Task: estimate the DFT-PBEsol result for MgBeSi2As4 in I-4.
Answer: volume 21.0 Å³/atom

Q: What does MACE-MPA-0 (machine-learned potential) give for Hf2NbAl in P4/mmm?
A: The volume is 19.2 Å³/atom.

Task: estimate the PET-MAD-S 1.6 (machine-learned potential) result for MgZnSSe in R3m.
Answer: volume 22.8 Å³/atom

Q: What does PET-MAD-S 1.6 (machine-learned potential) give for tetragonal MgCu2SiTe4 in #82?
A: The volume is 27.8 Å³/atom.

Experiment gives unstrained Nb (Im-3m) a volume of 18.56 Å³/atom (diffraction).
Task: estimate the EAM (force field) result for Nb in Im-3m (-2% biaxial strain in the (001) plane).
Answer: volume 17.8 Å³/atom

Task: estimate the AM05 result for rhombohedral BiFeLa3 in #160 (biaxially strained by +2% in the (0001) plane).
Answer: volume 29.1 Å³/atom

Q: What does DFT-PBEsol give for rhombohedral AgAuMgLa in #160?
A: The volume is 22.8 Å³/atom.

Task: estimate the DFT-r2SCAN result for monoclinic SnPb2MgTe2S2 in #10.
Answer: volume 28.3 Å³/atom

Experiment gives Sn (I41/amd) a volume of 27.06 Å³/atom (298 K, diffraction).
Task: estimate the LAK result for hexagonal tin in #189.
Answer: volume 30.2 Å³/atom

Q: What does DFT-HSE06 give for Cd5SSe3Te in R3m (+2.4% uniaxial strain along [11-20])?
A: The volume is 29.7 Å³/atom.

Task: estimate the DFT-PBEsol result for tetragonal Ag2CdZr in #119.
Answer: volume 18.4 Å³/atom

Task: estimate the DFT-PBEsol result for cubic IrRuMnNb in #216 (biaxially strained by -0.5% in the (111) plane).
Answer: volume 14.5 Å³/atom

Task: estimate the PET-MAD-S 1.6 (machine-learned potential) result for rhombohedral Sn3Ge2CPb2 in #160.
Answer: volume 29.0 Å³/atom

Task: estimate the MACE-MPA-0 (machine-learned potential) result for Au2ZnSb in R3m.
Answer: volume 21.5 Å³/atom

When CsAlF4 (P-62m) is measured, the volume is 16.12 Å³/atom (diffraction).
Q: What does DFT-HSE06 give for CsAlF4 in P4/mmm?
A: The volume is 15.3 Å³/atom.

Q: What does DFT (LDA) give for cubic Au2Mo in #227?
A: The volume is 17.0 Å³/atom.

Task: estimate the DFT (LDA) result for cubic Cu4YCa in #216.
Answer: volume 15.7 Å³/atom

Q: What does SevenNet-l3i5 (machine-learned potential) give for orthorhombic Au2KPSe4 in #23 (external pressure of 3 GPa) (remark: doubtful: it relaxed to a cell whose proportions differ from the given one's by over 8%)?
A: The volume is 25.2 Å³/atom.

Q: What does DFT-PBEsol give for cubic SnTi3C in #221?
A: The volume is 14.8 Å³/atom.

Task: estimate the DFT-PBEsol result for trigonal TiCu2P2 in #164.
Answer: volume 13.9 Å³/atom

Q: What does DFT-PBEsol give for hexagonal NiZn2Si in #194?
A: The volume is 13.0 Å³/atom.

Q: What does DFT (LDA) give for Ag2Ga2S3Te in C2?
A: The volume is 22.4 Å³/atom.

Measurements on SrZrO3 (Pnma) find a volume of 13.79 Å³/atom (diffraction).
Task: estimate the DFT-PBEsol result for hexagonal strontium zirconate in #194.
Answer: volume 14.6 Å³/atom

Task: estimate the PET-OMat-S (machine-learned potential) result for trigonal WAlScO6 in #163.
Answer: volume 10.8 Å³/atom

Task: estimate the AM05 result for hexagonal Pt6ZrSi4 in #187.
Answer: volume 15.0 Å³/atom

Task: estimate the PET-OMat-S (machine-learned potential) result for hexagonal KBC in #187.
Answer: volume 11.7 Å³/atom

Q: What does DFT-r2SCAN give for orthorhombic ordered MgZn0.5Cd0.5HfO4 in #44?
A: The volume is 12.2 Å³/atom.

Q: What does DFT-r2SCAN give for Ag2In2TeSe3 in C2?
A: The volume is 29.5 Å³/atom.

Task: estimate the DFT-PBEsol result for LuCu4In in F-43m.
Answer: volume 14.7 Å³/atom

In experiments on PbO2 (P42/mnm), the volume is 13.88 Å³/atom (diffraction).
Q: What does r2SCAN+rVV10+SOC give for pyrite-type lead dioxide?
A: The volume is 12.7 Å³/atom.

Experimentally, NiNb5 (Fd-3m) at ambient pressure has a volume of 16.44 Å³/atom (diffraction).
Task: estimate the DFT-r2SCAN result for orthorhombic NiNb5 in #65 (external pressure of 15 GPa).
Answer: volume 15.6 Å³/atom

Task: estimate the DFT (LDA) result for SnGeSi6 in P3m1.
Answer: volume 21.3 Å³/atom